Calculated properties

Formula & Space group & System & Functional & Remark & Result & experiment \\
\hline
Ta₂WRu(110) surface & P4/mmm & 11.2 Å thin film & r2SCAN+SOC & - & density of electronic states g(E) within roughly 0.2 eV on either side of the Fermi level 0.660 states/eV per atom & - \\
VWSi4 & Cmmm & (010) surface, 15.6 Å film & vdW-DF-cx & doubtful: it includes the strain energy of another functional's geometry & surface formation energy 2.71 J m-2 & - \\
TiS (titanium monosulfide) & P6₃/mmc & (101̄0) slab, 8.5 Å thin film & GGA-PBE & - & WF 3.89 eV & - \\
Al8C3N4 & R-3m & - & GGA-PBE & - & density of electronic states g(E) within roughly 0.4 eV on either side of the Fermi level 0.088 states/eV per atom & - \\
TaNbC₂(112̄0) surface & P6̄m2 & 3.7 Å thin film & GGA-PBEsol & - & WF 4.04 eV & - \\
ScAuSi & P-6m2 & In substituting for Au, 1 in 8 & GGA-PBEsol & - & energy of substitution 1.99 eV & - \\
zinc-blende SiGe(110) surface & - & slab thickness 9.8 Å, H-passivated & DFT-LDA & - & conduction band minimum below the vacuum level 3.42 eV & - \\
FeCoSi₄(001) surface & C2/m & 19.3 Å thin film & GGA-PBEsol & doubtful & WF 4.79 eV & - \\
ferroelectric LiTaO3 & R3c & (11-20) surface, 5.1 Å film & RPBE & - & conduction band minimum below the vacuum level 2.31 eV & - \\
Si₆GeC₃Sn₂ & P1 & - & GGA-PBEsol & - & V/N 17.3 Å³/atom & - \\
Tl₂ZnI₃Cl & P2₁ & - & AM05 & - & formation enthalpy -0.95 eV atom⁻¹ & - \\
HfTaNbC₃ & Imm2 & neutral vacant Hf site (Va_Hf), calculated in a cell of 30 atoms & GGA-PBEsol & - & density of electronic states g(E) within roughly 0.4 eV on either side of the Fermi level 0.262 states/eV per atom & - \\
HfZrNbN₃(010) surface & Imm2 & 9.0 Å thin film & GGA-PBEsol & - & WF 2.46 eV & - \\
InAlN₂ & P3m1 & - & TPSS & - & theoretical max. energy gap near E_F 0.607 eV; theoretical energy gap between occupied and unoccupied states 0.607 eV & Al0.5In0.5N (alloy, wurtzite, P63mc): optical gap = 2.56 eV (film, sputtered on sapphire, degenerate n-type 10^20-10^21 cm-3, Burstein-Moss shifted) \\
AuCuSn₂ & P3̄m1 & - & GGA-PBEsol & - & unit-cell parameter a 4.232 Å; length of lattice vector c 5.238 Å; ρ 10.17 g/cc; ⟨d_NN⟩ 2.670 Å; shortest nearest-neighbor distance 2.619 Å & a = 4.26, c = 5.269 Å (single crystal, X-ray diffraction) \\
Zn₆SSe₅ & P1 & neutral antisite S on the Zn sublattice (S_Zn) (site 3 of 6), relative to the pure elements, supercell of 24 atoms & DFT-LDA & doubtful: it includes the strain energy of another functional's geometry & defect formation energy 3.18 eV & - \\